formula  symmetry  case  theory  remark  result  experimental value
IrN2  P2_1/c  -1.5% uniaxial strain along [100]  PET-OMat-S (machine-learned potential)  -  volume 9.3 Å³ per atom  -
BiInRb2I6  R-3  -  r²SCAN  -  effective mass of electrons 0.24 m_0  -
Ni10CrV  C2/m  -  optB86b-vdW  -  average DOS within approximately ±0.4 eV of the Fermi level 1.315 states/eV per atom; spin polarisation of the electronic states near the Fermi level 8.91 %; highest spin magnetic moment among all atomic sites 1.256 Bohr magnetons  -
Pb6Se5  C2/m  -  DFT-LDA  doubtful: it includes the strain energy of another functional's geometry  formation enthalpy -0.35 eV/atom  -
InCuNi2  P4/mmm  -  HSE  doubtful: it includes the strain energy of another functional's geometry  formation enthalpy -0.08 eV/atom  -
CuCaP  P6_3/mmc  -  r²SCAN  -  cell length a 4.011 Å; unit-cell parameter c 7.892 Å; density ρ 4.066 g/cm³; ⟨dNN⟩ 2.558 Å  a = 4.056, c = 7.805 Å (powder XRD)
Sn2V2ZrHf  Cmcm  -  AM05  doubtful: it includes the strain energy of another functional's geometry  energy relative to the composition-weighted average of HfVSn and ZrVSn in their I4/mmm forms 0.125 meV atom⁻¹  -
BeMn2O3  Imm2  -  HSE  not the ground state  volume 10.9 Å³ per atom  -
YPt2In  Fm-3m  -  GGA-PBEsol  -  volume 18.9 Å³ per atom  -
Ga2SrSe2Te2  Cccm  on the lattice of BaGa2Se2Te2  GGA-PBEsol  -  lowest Γ-point phonon frequency excluding acoustic modes (imaginary reported as negative) 34.11 cm-1  -
Sc2SbS  C2/m  -  GGA-PBEsol  -  average DOS within approximately ±0.4 eV of the Fermi level 0.470 states/eV per atom; ω_max(Γ) of the simulation cell 310.1 cm-1  -
Ni3RuY2  R-3m  -  HISS+SOC  without LO-TO splitting  highest Γ-point phonon frequency 265 cm-1  -
Sn3Ge2  Imm2  at 2 GPa  AM05  -  volume 29.1 Å³ per atom  -
Sn2Co  Fm-3m  -  HSE  -  volume 18.9 Å³ per atom  Sn2Co (I4/mcm): volume 18.42 Å³/atom (diffraction)
Cd2Zn2SeTe3  P3m1  -  PET-OMat-S (machine-learned potential)  -  volume 31.4 Å³ per atom  -
MoV2Ti  Fm-3m  on the lattice of TiNb2Mo  GGA-PBEsol  -  magnetic moment per atom 0.33 μB/atom  -
Al4InP3N2  R3m  -  GGA-PBEsol  -  bulk modulus B0 98 GPa  -
RhZr2P  Amm2  -  r²SCAN  -  density ρ 7.401 g/cm³; ⟨dNN⟩ 2.612 Å; cell length a 3.840 Å; cell parameter along the b axis 3.619 Å; unit-cell parameter c 10.21 Å; Rh-site bond length averaged over the 2 nearest neighbours 2.512 Å  -
SiSn  P-6m2  +1.6% biaxial strain in the (0001) plane, other dimensions held  SOGGA11  -  E_strained − E_unstrained 5.689 meV atom⁻¹; average in-plane normal stress (+ tensile, − compressive) 2.182 GPa  -
InPt2Mg  I4/mmm  -  HSE  -  lowest Γ-point phonon frequency excluding acoustic modes (imaginary reported as negative) 77.90 cm-1  -
Si4Ge3Sn  P3m1  -  TM  -  formation enthalpy 0.08 eV/atom  -
BiHgMgLi  F-43m  -  WC  -  volume 21.7 Å³ per atom  -
Ni2Pt2Co  I4mm  -  GGA-PBEsol  -  volume 12.4 Å³ per atom  -
Mn3Te4  R-3m  -  HSE  doubtful  average DOS within approximately ±0.2 eV of the Fermi level 0.283 states/eV per atom; spin polarisation of the electronic states near the Fermi level 99.70 %  -
CuPdLa2Ge2  P-6m2  -  HISS  -  lowest Γ-point phonon frequency excluding acoustic modes (imaginary reported as negative) 47.97 cm-1  -
PbRh5  R32  -  PBEsol+SOC  -  average DOS within approximately ±0.2 eV of the Fermi level 1.677 states/eV per atom  -
HgNaCsTe2  I-4m2  -  PET-OMat-S (machine-learned potential)  -  formation enthalpy -0.74 eV/atom  -
Be3CdSTe3  R3m  -  GGA-PBEsol  -  volume 22.7 Å³ per atom  -
OsNbAs  F-43m  -  PET-OMat-S (machine-learned potential)  -  bulk modulus B0 189 GPa  -
VO2  P6_3/mmc  -  HSE06+D3(BJ)  without LO-TO splitting  highest Γ-point phonon frequency 792 cm-1  VO2 (low-temperature phase, P21/c): highest zone-centre phonon 710 cm⁻¹ (infrared-active, E perpendicular to a_m, infrared spectroscopy)
antiperovskite PbSr3O  -  +2% biaxial strain in the (110) plane  HISS+SOC  -  E_strained − E_unstrained 7.562 meV atom⁻¹; average in-plane normal stress (+ tensile, − compressive) 2.108 GPa  -
MgCd2S3  P6_3mc  -  HSE  -  lowest Γ-point phonon frequency excluding acoustic modes (imaginary reported as negative) 28.76 cm-1  -